First-principles data

Fe2Pd3Pt2Ni intermetallic (Amm2), -3% axial strain in the [010] direction / r²SCAN (remark: doubtful) / E_strained − E_unstrained: 11.25 meV atom⁻¹
PtNi3SiGe (P-6m2) / GGA-PBEsol / calculated energy band gap: 0.00 eV
CaCuAuGeS4 (C2) / HSE / calculated energy band gap: 1.16 eV
Ba2ZnWO6 (Fm-3m) / MACE-MPA-0 (machine-learned potential) / volume: 14.1 Å³ per atom [experiment: volume = 13.37 Å³/atom (diffraction)]
MgZn3TeSe3 (Cm) / HSE / calculated minimum vertical band gap: 2.036 eV
YCo2In intermetallic (Pmma) / r²SCAN / total magnetic moment per atom: 0.81 μB/atom
GeP (germanium phosphide) (R-3m) / r2SCAN+rVV10 / volume: 21.9 Å³ per atom [experiment: GeP (C2/m): volume = 20.75 Å³/atom (90 K, diffraction)]
Sc4TiMnPt6 intermetallic (P-3m1) / r²SCAN / volumetric mass density: 11.65 g/cm^3 / average nearest-neighbor distance: 2.707 Å / lattice parameter along the a axis: 5.413 Å / unit cell dimension c: 8.164 Å / average distance from the Pt site to its 12 nearest neighbors: 2.866 Å